Computed values

HSE06 run on ZrNbNO3 in P21, neutral O vacancy (next to 1 Nb and 2 Zr), 24-atom cell, from the pure elements finished: energy of formation = 5.50 eV
PBEsol run on In4AsNSb2 in Pm finished: atomic volume = 27.2 Å3/atom
r2SCAN run on Al3Zr2 in P4/m finished: enthalpy of formation = -0.53 eV per atom; vs observed: Al3Zr2 (Fdd2): formation enthalpy -270 kJ/mol (Knudsen effusion)
PBEsol run on LuHOSe in P21/m, (010) surface, 3.9 Å film finished: E_surf = 0.56 J m⁻²
r2SCAN+rVV10 run on Zn2MgO3 in Amm2, Ga at the Zn position (site 3 of 4), substituted fraction x = 1/8 finished: calculated max. energy gap near EF = 1.456 eV, calculated gap between the highest occupied and lowest unoccupied levels = 0.000 eV; vs observed: Zn2MgO3 (alloy, P63mc): band gap 3.99 eV (film, optical transmission)
r2SCAN run on Ag3PSe4 in Pmn2_1 finished: lattice parameter a = 7.957 Å, lattice parameter b = 7.343 Å, lattice parameter c = 6.675 Å
rev-vdW-DF2 run on TlPdLa in P31m, neutral La on the Pd site (9-fold site), 27-atom supercell, referenced to the pure elements (remark: doubtful: it includes the strain energy of another functional's geometry) finished: energy of formation = 3.12 eV
HSE06 run on ScTeSe in Cmcm, (010) face, d_slab = 21.7 Å (remark: doubtful: it includes the strain energy of another functional's geometry) finished: E_surf = 0.60 J m⁻²
r2SCAN run on ferroelectric LN, neutral Nb vacancy, 40-atom supercell, referenced to the pure elements finished: energy of formation = 18.05 eV
SevenNet-l3i5 (machine-learned potential) run on Co5Rh2 in R-3m finished: bulk modulus = 244 GPa
r2SCAN run on NiPdK2H6 in P-3m1, neutral K self-interstitial, 30-atom supercell, referenced to the pure elements finished: energy of formation = 0.77 eV
HSE06 run on ZnMg2SSe2 in Cmc2_1, (100) face, d_slab = 6.2 Å finished: calculated band gap Eg = 3.52 eV
RPA@r2SCAN run on Ni2NbTa3Si4 in Cm finished: enthalpy of mixing ΔH_mix from the Immm end members Nb2NiSi2 and Ta2NiSi2 = 7.084 meV/atom
BEEF-vdW run on Pt2Te3 in R-3c, neutral Te vacancy, supercell size: 30 atoms finished: electronic density of states near the Fermi level (within about 0.4 eV) = 0.507 states/eV per atom
HSE06 run on Bi2Ni2HfMg in I-42d, (110) face, d_slab = 6.5 Å (remark: doubtful: it includes the strain energy of another functional's geometry) finished: E_surf = 1.25 J m⁻²
r2SCAN run on Sr2RaF6 in I4/mmm, neutral Ra vacancy, supercell size: 36 atoms finished: average nearest-neighbor outward relaxation at the defect site = 0.206 Å, maximum atomic displacement in the host lattice = 0.276 Å
SCAN+rVV10 run on AgZnPO4 (silver zinc phosphate) in I-4, (100) face, d_slab = 5.1 Å (remark: doubtful: it includes the strain energy of another functional's geometry) finished: E_surf = 0.73 J m⁻²
r2SCAN+rVV10 run on PdRh2Ni2 in Immm finished: total magnetic moment per atom = 0.72 μB per atom
HSE06 run on Sc2Y3 in C2/c, (001) face, d_slab = 12.4 Å finished: electronic density of states near the Fermi level (within about 0.2 eV) = 1.409 states/eV per atom
r2SCAN run on SnGe3Se3Te in R3m finished: atomic volume = 25.9 Å3/atom
r2SCAN run on Sn3AuCuAg2Pd5 in Cm finished: atomic volume = 16.8 Å3/atom
BLYP run on SnPdBa in P2_13 finished: electronic density of states near the Fermi level (within about 0.4 eV) = 0.377 states/eV per atom
r2SCAN run on AlTaHf2C3 in R3m finished: lattice parameter a = 3.190 Å, lattice parameter c = 30.64 Å
OFR2 run on RuVNb4 in Cmmm (remark: doubtful: it includes the strain energy of another functional's geometry) finished: enthalpy of formation = -0.13 eV per atom